DFT results

HSE03 predicts that Pb4S4SnTe (#160) (+4.5% axial strain in the [010] direction) (remark: doubtful: the gap is so narrow that the bands may be crossed or inverted) has a calculated bandgap energy of 0.13 eV.

HSE06 gives ordered AlP0.75As0.25 (#38) (+2.4% [010] uniaxial strain, lateral dimensions fixed) a calculated bandgap energy of 2.06 eV.

HSE03 predicts that the gallium aluminum antimonide GaAl2Sb3 (#156) ((10-10) in-plane biaxial strain of +2.4%, no out-of-plane cell relaxation) has a calculated bandgap energy of 0.80 eV.

HSE06 predicts that a sheet of Pb2SSe (+2% biaxial strain in its plane) has a calculated bandgap energy of 1.95 eV.

LDA gives rock-salt germanium carbide ((001) in-plane biaxial strain of +3%) a calculated bandgap energy of 0.00 eV.

PBEsol gives ordered Hf0.5Zr0.5O2 (#115) ((001) in-plane biaxial strain of +0.5%) a calculated bandgap energy of 4.12 eV.

HSE06 gives AlP (P63/mmc) a calculated bandgap energy of 1.56 eV. As measured, AlP (F-43m) has a band gap of 2.49 eV.

PBE gives the Ni-Fe compound NiFe (#8) a calculated bandgap energy of 0.00 eV.

r²SCAN gives C1b MnPtSb a calculated bandgap energy of 0.00 eV.

HSE06@PBE predicts that BaHgGeSe4 (Ama2) has a calculated bandgap energy of 2.22 eV. Experimentally, it has a band gap of 2.49 eV (powder).

PBE+D3(BJ) predicts that the calcium copper oxide CaCu2O2 (#141) (+2.25% shear, axes [110] and [001]) (remark: doubtful: the cell may not be fully relaxed) has a calculated bandgap energy of 1.55 eV.

HSE06@PBE gives spinel MgGa2O4 (Fd-3m) (at 10 GPa) a calculated bandgap energy of 5.48 eV.

mBJ predicts that the tin magnesium oxide SnMgO2 (#99) has a calculated bandgap energy of 2.55 eV.

HSE06@PBE gives ordered ZnGa0.5In1.5O4 (#166) ((0001) in-plane biaxial strain of +2.4%) a calculated bandgap energy of 2.76 eV.

PW91 predicts that brannerite-type zinc metavanadate (-3.6% axial strain in the [010] direction) has a calculated bandgap energy of 2.38 eV. In the lab, unstrained ZnV2O6 (C2/m) shows a band gap of 2.09 eV (powder, diffuse reflectance).

r²SCAN predicts that Pb2SiGeO8 (Pm) has a calculated bandgap energy of 0.26 eV.